Calculated properties

Calculations on barium strontium ruthenium selenide (Ba2SrRuSe6) [R-3] with MACE-MPA-0 (machine-learned potential) yield an atomic volume of 29.9 Å³/atom.
Calculations on cesium thallium mercury sulfide (CsTlHgS2) [P2/c] with HSE06 yield an atomic volume of 38.8 Å³/atom.
Calculations on Mo2Si3C5 [R3m] (+2% (0001) biaxial strain) with GGA-PBEsol yield an atomic volume of 11.5 Å³/atom.
Calculations on Ca3SiO5 [P-43m] with GGA-PBEsol yield an atomic volume of 13.5 Å³/atom. As measured, Ca3SiO5 (Cm) has a volume of 13.36 Å³/atom (diffraction).
Calculations on zirconium tantalum silicide (ZrTaSi) [P4/nmm] with r²SCAN yield an atomic volume of 18.2 Å³/atom.
With r²SCAN, we obtain for In2Ga2P3As [P3m1] an atomic volume of 23.6 Å³/atom.
Calculations on NaLiAg2HfS4 [P-42m] with MACE-MPA-0 (machine-learned potential) yield an atomic volume of 25.6 Å³/atom.
Calculations on FePdNi2B2 [Fmm2] with PET-OMat-S (machine-learned potential) (remark: not the ground state) yield an atomic volume of 9.7 Å³/atom.
With r²SCAN, we obtain for Mg2Zn4Se5Te [P3] an atomic volume of 24.9 Å³/atom.
Calculations on Ga2Al3P3As2 [Imm2] with GGA-PBEsol yield an atomic volume of 21.3 Å³/atom.
With r²SCAN+D3(BJ), we obtain for HfSe2BrCl [P1] an atomic volume of 26.6 Å³/atom.
With r²SCAN, we obtain for HgZn4Se2Te3 [R3m] (uniaxial [11-20] strain of +1.2%) an atomic volume of 27.6 Å³/atom.
With r²SCAN, we obtain for BeInAlTeSe3 [P1] (under 3 GPa) an atomic volume of 24.4 Å³/atom.
With r²SCAN+SOC, we obtain for Nb2Pt [I4/mcm] (-0.8% biaxial strain in the (001) plane) an atomic volume of 17.5 Å³/atom.
Calculations on SnPtS2Se2 [P-3m1] with rev-vdW-DF2 yield an atomic volume of 22.4 Å³/atom.
Calculations on KSnBr3 [R3c] with vdW-DF-cx yield an atomic volume of 36.5 Å³/atom.
With r²SCAN+SOC, we obtain for Si4CGe3 [Amm2] an atomic volume of 18.4 Å³/atom.
Calculations on palladium tin selenide (Pd5SnSe2) [I4/mmm] (+3% (001) biaxial strain) with HSE06+D3(BJ) yield an atomic volume of 16.8 Å³/atom.
Calculations on sodium lead cadmium chloride (Na2PbCdCl6) [R3] (uniaxial [1-100] strain of +1%) with GGA-PBEsol yield an atomic volume of 26.3 Å³/atom.
With HSE12s, we obtain for CaLaZnIn intermetallic [Imm2] an atomic volume of 28.6 Å³/atom.
Calculations on magnesium zinc selenide (MgZnSe2) [Pmn21] with B3PW91 yield an atomic volume of 23.0 Å³/atom.
With HSE06, we obtain for MoSiGe [P3212] an atomic volume of 14.0 Å³/atom.
With GGA-PBEsol, we obtain for wurtzite GaAs [P63mc] (-3% (11-20) biaxial strain) an atomic volume of 22.1 Å³/atom. Experimentally, unstrained GaAs (F-43m) has a volume of 22.59 Å³/atom (diffraction).
With r²SCAN, we obtain for cesium gallium bromide (CsGaBr3) [C2/m] an atomic volume of 39.7 Å³/atom.